We ran DFT (PBEsol) on B2PSb (R3m, No. 160) and found that its volume per atom is 14.7 Å3/atom.
When Rb2Te (Fm-3m) is calculated with PET-OMat-S (machine-learned potential), the volume per atom is 53.1 Å3/atom.
In the lab, unstrained ZrO2 (Pca21) shows a volume of 11.28 Å³/atom (diffraction). When polar orthorhombic zirconium(IV) oxide (+2% biaxial strain parallel to (001)) is calculated with DFT (PBEsol), the volume per atom is 11.5 Å3/atom.
When BaO6SrZr2 (Amm2, No. 38) is calculated with rigid-ion Morse (force field) (remark: doubtful), the volume per atom is 14.6 Å3/atom.
We ran MACE-MPA-0 (machine-learned potential) on SrCaZrTiO6 (Pmm2) and found that its volume per atom is 13.9 Å3/atom.
When ordered Sn0.125Si0.375Ge0.5 (Pm, No. 6) is calculated with GFN1-xTB (tight binding), the volume per atom is 24.1 Å3/atom.
When Al2LuO6Sc (P21/c, No. 14) is calculated with r2SCAN meta-GGA, the volume per atom is 11.1 Å3/atom.
As measured, unstrained Na2Se (Fm-3m) has a volume of 26.31 Å³/atom (diffraction). When antifluorite disodium selenide (Fm-3m, No. 225) (-2% uniaxial strain parallel to [001]) is calculated with DFT (PBE), the volume per atom is 26.4 Å3/atom.
When ScBN2 (R3m) is calculated with PET-MAD-S 1.6 (machine-learned potential), the volume per atom is 10.1 Å3/atom.
When BFeNi (Ima2, No. 46) (+2.4% biaxial strain parallel to (001)) is calculated with PET-OMat-S (machine-learned potential), the volume per atom is 9.1 Å3/atom.
When Ge2O8SiSn (P-1, No. 2) is calculated with MACE-MPA-0 (machine-learned potential), the volume per atom is 9.9 Å3/atom.
When Al4Ni3Pt (R3, No. 146) is calculated with PET-OMAD-S (machine-learned potential), the volume per atom is 12.7 Å3/atom.
We ran AM05 on Ag2Cl5Na3 (C2/m, No. 12) (+1.5% uniaxial strain parallel to [001]) and found that its volume per atom is 21.8 Å3/atom.
When β-pyrochlore CsO6W2 (+3% biaxial strain parallel to (001)) is calculated with MACE-MPA-0 (machine-learned potential), the volume per atom is 16.9 Å3/atom.
We ran DFT (PBE) on RuZrS4 (Cmmm) (at 2.5 GPa) and found that its volume per atom is 20.0 Å3/atom.
We ran MS2 on stannite copper manganese tin sulfide (I-42m, No. 121) and found that its volume per atom is 20.4 Å3/atom.